Benchmark for KSnS2 (R-3m)

Lattice constant c: experiment: 25.61 Å (diffraction) | calculated: PBEsol 22.12 Å; r²SCAN 22.29 Å
Lattice constant a: experiment: 3.67 Å (diffraction) | calculated: PBEsol 3.94 Å; r²SCAN 3.982 Å
Volume: experiment: 24.89 Å³/atom (diffraction) | calculated: LDA 24.34 Å³/atom; PET-OMat-S (machine-learned potential) 26.15 Å³/atom; PET-OMAD-S (machine-learned potential) 24.78 Å³/atom; PBEsol 24.79 Å³/atom; PBE 26.62 Å³/atom; r²SCAN 25.5 Å³/atom